{"compound": "NaBiTe₂", "space_group": "R3̄m", "method": "HSE06", "theoretical bandgap energy [eV]": 1.6}
{"compound": "silver indium telluride (AgInTe₂)", "space_group": "I4̄2m", "system": "+1% (110) biaxial strain", "experiment": "unstrained AgInTe2 (I-42d): volume 33.02 Å³/atom (diffraction)", "method": "r²SCAN", "mean atomic volume [Å^3/atom]": 36}